DFT results

AuCu2GaTe4 (Amm2) by HISS => volume 27.1 Å³/atom
orthorhombic In8Al2AsPSb8 (#21) by GGA-PBEsol => volume 31.9 Å³/atom
hexagonal VB2 by SevenNet-l3i5 (machine-learned potential) => volume 7.9 Å³/atom [measured: volume 7.82 Å³/atom (diffraction)]
tetragonal Ga2Al (#123) by GAM (remark: doubtful: it relaxed to a cell whose proportions differ from the given one's by over 8%) => volume 18.3 Å³/atom
trigonal In2GaN3 (#164) by r²SCAN => volume 11.6 Å³/atom
Pb10Mg2Te5Se6S (I4mm) by GGA-PBEsol => volume 29.3 Å³/atom
tetragonal Co4Cu3NiP4 (#121) by r²SCAN => volume 11.1 Å³/atom
Al2Nb2C3 (C2/m) by PET-OMAD-S (machine-learned potential) => volume 11.6 Å³/atom
monoclinic Zr3Si2Ge (#15) by r²SCAN => volume 18.0 Å³/atom
orthorhombic Au3CuGa2 (#59) by PET-MAD-S 1.6 (machine-learned potential) => volume 16.3 Å³/atom
triclinic Pb2AuI7 (#2) by GGA-PBEsol => volume 37.9 Å³/atom
Rb2AgCl7 (C2/m) by r2SCAN+D3(BJ)-ATM => volume 29.5 Å³/atom
FeB-type ZrSi by SevenNet-l3i5 (machine-learned potential) => volume 17.9 Å³/atom [measured: volume 17.41 Å³/atom (diffraction)]
orthorhombic Cs2Ru4As3P (#38) by GGA-PBEsol => volume 23.2 Å³/atom
monoclinic TiPtSe4 (#12) by HSE06+D3 => volume 21.6 Å³/atom
orthorhombic ZrIrFe (#74) by r²SCAN => volume 15.9 Å³/atom
PtAu2 (P-3m1) by PET-OMAD-S (machine-learned potential) => volume 16.2 Å³/atom
NdAlSi2 (P-3m1) by HSE06 => volume 20.5 Å³/atom
monoclinic ordered Hf0.6Ti0.4Se2 (#12) by rVV10 => volume 24.5 Å³/atom
monoclinic BaCa2Ag3O6 (#12) by SevenNet-l3i5 (machine-learned potential) => volume 15.6 Å³/atom
rhombohedral YPt2Pd3 (#166) by GGA-PBEsol => volume 16.0 Å³/atom
orthorhombic Ba3SrZr2S4Te4 (#38) by r²SCAN => volume 31.4 Å³/atom
monoclinic LaPbO2Cl (#11) by r²SCAN => volume 22.7 Å³/atom
orthorhombic ordered Sc0.75Al0.25N (#59) by HSE06 => volume 10.6 Å³/atom